Formula  Symmetry  Case  Theory  Remark  Result  lab value
trigonal SrOs2O6 (strontium osmium oxide)  P-31m  -  BEEF-vdW  doubtful: differences from other cells or methods may come from unequal k-meshes, smearings or other settings  lowest optical phonon at the zone centre (negative if imaginary) 106.4 cm⁻¹  -
hexagonal intermetallic ZrAuZn4  P6/mmm  -0.8% (11-20) biaxial strain  PET-MAD-S 1.6 (machine-learned potential)  -  lowest optical phonon at the zone centre (negative if imaginary) 66.72 cm⁻¹  -
KInSe2  P-3m1  -  r2SCAN+D3(BJ)  -  volume 27 Å³/atom  KInSe2 (C2/c): volume 31.17 Å³/atom (diffraction)
triclinic InAl2Ga3N6 (indium aluminum gallium nitride)  P1  -  r2SCAN+D3(BJ)  -  volume 12 Å³/atom  -
B8 BaO  -  -  PET-OMat-S (machine-learned potential)  -  volume 21 Å³/atom  -
tetragonal Li2RbPS4  I-42m  -  r2SCAN  -  calculated smallest direct gap 2.866 eV  -
K2TeBr4  I4/mmm  -  PBEsol  -  elastic constant C33 17.09 GPa; elastic constant C44 3.99 GPa; Poisson's ratio (Hill average) 0.274; longitudinal speed of sound in a polycrystal 2.299 km/s; transverse speed of sound in a polycrystal 1.284 km/s; elastic Debye temperature 130.0 K  -
CrVO4-type InVO4  -  +1.5% (100) biaxial strain  PET-MAD-S 1.6+D3(BJ) (machine-learned potential)  -  energy relative to the unstrained cell 2.249 meV/atom; mean in-plane stress, positive in tension 1.776 GPa  -
monoclinic Cu2ZnSiS2Te2  C2  -1.5% (001) biaxial strain  r2SCAN  -  volume 22 Å³/atom  -
monoclinic ScInTe3 (scandium indium telluride)  P2_1/m  -  PBEsol  -  lowest optical phonon at the zone centre (negative if imaginary) 23.58 cm⁻¹  -
orthorhombic GaAl2Sb3 (gallium aluminum antimonide)  Immm  -  r2SCAN  -  formation energy 0.1 eV/atom  -
trigonal ordered Zn0.5Hg0.5Te  P3m1  +3% biaxial strain in (11-20), no Poisson relaxation  M08-SO  -  calculated band gap 1.8 eV  -
rhombohedral Be2Zn3SSe4  R3m  -  r2SCAN+D3(BJ)  -  hole mass (harmonic mean over directions) 0.431 m_e  -
tetragonal In3P2Sb  I-4m2  -  r2SCAN  without LO-TO splitting  highest zone-center phonon 306 cm-1  In3P2Sb (alloy, F-43m): highest zone-centre phonon 295 cm⁻¹ (film, room-temperature Raman scattering)
orthorhombic CdZn2Te3 (cadmium zinc telluride)  Cmc2_1  -  PET-MAD-S 1.6 (machine-learned potential)  -  bulk modulus 43 GPa  -
orthorhombic ordered ZrTe0.5S0.5  Pmc2_1  -  HSE06  -  formation energy -1.3 eV/atom  -